Simulation summary

With PBEsol0, we obtain for trigonal ordered Sn0.5Si0.5O2 in P312, no. 149 (+3% biaxial strain parallel to (0001), zero out-of-plane strain) a computed E_g (direct) of 4.466 eV.
With PET-OMAD-S (machine-learned potential), we obtain for hexagonal Sc3Zn4Si2 in P-62m, no. 189 a formation energy from the elements of -0.6 eV per atom.
Calculations on chalcopyrite CuInS2 in I-42d (+3% uniaxial strain along [100]) with PET-MAD-S 1.6 (machine-learned potential) yield a volume per atom of 21 Å³/atom. In the lab, unstrained CuInS2 (I-42d) shows a volume of 21.22 Å³/atom (diffraction).
Calculations on orthorhombic Pd6AuCu2Sn3 in Pmmm, no. 47 (biaxial ε_∥ = -0.75%, (010) plane) with HSEsol+SOC yield a density of states within about 0.4 eV of the Fermi energy of 0.358 states/eV per atom.
With PBEsol, we obtain for NaInSe2 in R-3m a computed E_gap of 1.0 eV.
Calculations on Mg3CrO6 in R3 with PBEsol (remark: doubtful: two programs disagree under PBEsol) yield a reflectance at 589 nm of 45.21 %, an extinction coefficient at 589 nm of 2.451 and an extinction coefficient at 193 nm of 0.704.
With BEEF-vdW, we obtain for rhombohedral Na2LiAu3C6 in R32, no. 155 a m_e* of 0.35 m0.
With GW (G0W0@PBE), we obtain for monoclinic C14H8Se2 in P21/c, no. 14 (under an applied pressure of 3 GPa) a computed E_g (direct) of 3.781 eV.
Calculations on orthorhombic ordered GeSe0.5Te0.5 in Pmn21, no. 31 with r2SCANh yield a computed E_g (direct) of 1.179 eV.
Calculations on cubic MgNbCu2 in Fm-3m, no. 225 with PET-OMat-S (machine-learned potential) yield an incompressibility of 119 GPa.
Calculations on CrCo3 in Pmmn (on the lattice of CrRu3) with LDA (remark: doubtful) yield a magnetization M of 0.3 μB/atom.
Calculations on MnFeCo4Ga2 in R-3m (R-3m order with 50% unlike pairs) with r2SCAN yield a formation energy from the elements of -0.2 eV per atom.
Calculations on PbTi3O7 in P21/m (-3% uniaxial strain along [100]) with GFN1-xTB (tight binding) yield a total energy per atom referenced to zero strain of 5.099 meV/atom and a uniaxial stress (tension positive) of -5.134 GPa.
With HSE06, we obtain for tetragonal Sc3Ni2Ag in P4/mmm, no. 123 (biaxial ε_∥ = +2.4%, (100) plane) a computed E_gap of 0.0 eV.
With r2SCAN, we obtain for CdZn3S2Te2 in R3m (remark: doubtful: the gap is so narrow that the bands may be inverted) a m_e* of 0.12 m0.
Calculations on cubic Ge5C3 in P-43m, no. 215 with PET-OMat-S (machine-learned potential) (remark: without LO-TO splitting) yield a highest phonon wavenumber at q = 0 (without LO–TO splitting) of 596 cm^-1.
With PBEsol+U, we obtain for super-tetragonal bismuth ferrite (+2.4% uniaxial deformation along [110], cell otherwise fixed) a magnetization M of 0.0 μB/atom. Experimentally, BiFeO3 (perovskite) has a saturation moment per atom of 0.01 μB (in a saturating field, 5 K, weak ferromagnetism of canted antiferromagnet, epitaxial film, SQUID magnetometry).
Calculations on trigonal Fr3HBr2 in P-3m1, no. 164 with r2SCAN (remark: doubtful) yield a harmonic average of the effective mass of holes over crystal directions of 7.172 m0.
Calculations on orthorhombic Cs2TiBr4I2 in Immm, no. 71 with PBEsol yield a lowest Γ-point phonon frequency excluding acoustic modes (imaginary reported as negative) of 23.74 cm^-1.
Calculations on rhombohedral CaGdPTe in R3m, no. 160 with HSE12 yield a harmonic average of the effective mass of holes over crystal directions of 0.255 m0 and a max. atomic spin moment m_s of 7.055 μB.
Calculations on trigonal SrPbCu2As2 in P-3m1, no. 164 (at the lattice parameters of SrCaCu2As2) with PBEsol yield a computed E_gap of 0.0 eV.
With r2SCAN, we obtain for cubic Sc3AlO in Pm-3m, no. 221 an incompressibility of 109 GPa.
With r2SCAN, we obtain for trigonal W2Mo2CrN5 in P3m1, no. 156 (+0.75% strain applied along the [0001] axis) a volume per atom of 10 Å³/atom.
Calculations on orthorhombic Ru4Cu3Ag2 in Imm2, no. 44 (under an applied pressure of 2 GPa) with r2SCAN yield a computed E_gap of 0.0 eV.